Calculations on AgCu5Al2 (R-3m) with r2SCAN yield a formation energy of -0.12 eV per atom.

With vdW-DF, we obtain for Hf2 K1 La1 O6 (I4̄2m, no. 121) (uniaxial [001] strain of +3%, laterally clamped) an energy relative to the unstrained cell of 10.65 meV/atom and a uniaxial stress, positive in tension of 7.875 GPa.

Calculations on Ce1 O2 (P4₂/mnm, no. 136) with PBE yield an energy relative to the fluorite structure of 120.3 meV/atom.

Calculations on Hf3 Nb2 O10 (I4/mmm, no. 139) (-2.4% biaxial strain parallel to (001)) with r²SCAN+rVV10 yield a calculated band gap of 0.00 eV.

With PBEsol, we obtain for B2 MgTl (Pm3̄m, no. 221) (+1.5% biaxial strain parallel to (001)) (remark: without LO-TO splitting) a highest zone-center phonon of 148 cm⁻¹.

With PBE+U, we obtain for Co2 F3 O9 V4 (C2, no. 5) a formation energy of -2.31 eV per atom.

With PBEsol, we obtain for C2 Ge1 O6 (C222, no. 21) a density of 3.389 g/cm³, a mean distance to the nearest neighbour of 1.421 Å, a lattice constant a of 4.454 Å, a lattice constant b of 8.234 Å, a lattice constant c of 5.148 Å and a mean distance from the C site to its 4 nearest neighbours of 1.391 Å.

With PBE, we obtain for CdSeO4 (Cmcm) (+0.75% uniaxial strain along [100]) a volume of 15.2 Å³ per atom.

With HSE06@PBE, we obtain for Li2 Nb1 O6 Ta1 (R3̄, no. 148) a calculated band gap of 4.72 eV.

Calculations on Pb1 Se2 Sn1 (R3̄m, no. 166) with r2SCAN yield a calculated band gap of 0.17 eV.

Calculations on Be2 Cd4 Se1 Te5 (Pmm2, no. 25) with PET-MAD-S 1.6 (machine-learned potential) yield a volume of 29.6 Å³ per atom.

With PBEsol, we obtain for Ag1 Co1 Cu1 Sn1 (F4̄3m, no. 216) a magnetic moment of 0.16 μB per atom.

Calculations on a freestanding sheet of Ge1 S1 (uniaxially strained in-plane by +0.8%, normal to a shortest lattice vector) with PBE yield an electron affinity of 3.24 eV.

Measurements on unstrained Co3S4 (Fd-3m) find a volume of 14.91 Å³/atom (diffraction). Calculations on Co3S4 (Fd-3m) (+1.5% biaxial strain in the (001) plane) with MACE-MPA-0 (machine-learned potential) yield a volume of 14.5 Å³ per atom.

Calculations on C1 N5 Ti6 (C2/m, no. 12) (+1% biaxial strain parallel to (100)) with PBEsol yield a calculated band gap of 0.00 eV.

With PBE, we obtain for Al1 Ga2 In3 P6 (Cm, no. 8) a volume of 23.5 Å³ per atom.

Experimentally, YTaO4 (C2/c) at ambient pressure has a band gap of 5.0 eV (transmittance). With MS2, we obtain for M'-YTaO₄ (P2/c, no. 13) (at a pressure of 10 GPa) a calculated smallest direct gap of 4.576 eV.

With PBE, we obtain for Al1 B1 Sb2 (P4̄m2, no. 115) (uniaxial [110] strain of +2.4%, laterally clamped) a lowest optical phonon at the zone centre (negative if imaginary) of 77.83 cm⁻¹.

With mBJ, we obtain for Hf1 O9 Sr3 Zr2 (P4/mmm, no. 123) a calculated band gap of 4.42 eV.

Calculations on ThCr2Si2-type BaPd₂As₂ (+3.6% biaxial strain parallel to (001)) with SCAN yield a density of states within about 0.2 eV of the Fermi level of 0.420 states/eV per atom.

Calculations on ordered Ta₀.₅Nb₀.₅N (Pmm2, no. 25) (+3% biaxial strain parallel to (001)) with PBE yield a density of states within about 0.2 eV of the Fermi level of 0.047 states/eV per atom, an energy relative to the unstrained cell of 42.48 meV/atom and a mean in-plane stress, positive in tension of 19.67 GPa.

With PBEsol, we obtain for Ba2 O6 Ti1 Zr1 (P4/mmm, no. 123) (+1.5% biaxial strain parallel to (001)) (remark: doubtful) an electron effective mass of 0.70 electron masses.

Calculations on Si8 Ta1 Ti1 Zr2 (Amm2, no. 38) with r2SCAN yield a volume of 15.6 Å³ per atom.

Calculations on As1 K2 O6 Ta1 (Fm3̄m, no. 225) with MACE-MPA-0 (machine-learned potential) yield a bulk modulus of 161 GPa.

Calculations on Al1 Bi2 O6 Ti1 (P4/mmm, no. 123) (at a pressure of 6 GPa) with MACE-MPA-0 (machine-learned potential) yield a volume of 11.4 Å³ per atom.

Calculations on Bi3 O6 Sc1 (R3, no. 146) with PBE yield a volume of 15.7 Å³ per atom.

Calculations on Lu1 Nb1 O6 Pb2 (P4/mmm, no. 123) with r2SCAN yield a formation energy of -2.42 eV per atom.

Calculations on ordered Cd₀.₅Zn₀.₅S (P3m1, no. 156) (+3% equibiaxial strain in (101̄0), other strain components zero) with HSE06@PBE yield a calculated band gap of 2.07 eV.

Calculations on F6 Mn1 Pt1 (R3̄, no. 148) with r²SCAN+rVV10 (remark: not the ground state) yield a magnetic moment of 0.62 μB per atom.

When B4 Ni1 Sc1 (Pbam) is measured, a = 5.785, b = 11.208, c = 3.274 Å (diffraction, on the paper's own axes). With PBE, we obtain for B4 Ni1 Sc1 (Pbam, no. 55) a lattice constant a of 5.782 Å, a lattice constant b of 11.22 Å and a lattice constant c of 3.251 Å.

With r2SCAN, we obtain for Ga2 In6 S1 Te7 (Amm2, no. 38) (at a pressure of 1 GPa) a lattice constant a of 6.871 Å, a lattice constant b of 11.83 Å, a lattice constant c of 11.86 Å, a density of 6.043 g/cm³, a mean distance to the nearest neighbour of 2.823 Å and a shortest distance from In to its first shell of neighbours of 2.495 Å.

With r2SCAN, we obtain for Ba6SiGeO10 (I-42m) (+1% biaxial strain in the (110) plane, other dimensions held) a mean distance to the nearest neighbour of 2.148 Å, a shortest distance from Si to its first shell of neighbours of 1.650 Å and a longest distance from Si to its first shell of neighbours of 1.651 Å.